DFT results

According to PBE+D3, Cl2CuLi (space group P3m1) has a calculated Eg (direct) of 1.431 eV.

At the DFT (PBE) level, B1 magnesia shows a V/N of 9.6 Å3/atom. Measurements on it find a volume of 9.35 Å³/atom (300 K, diffraction).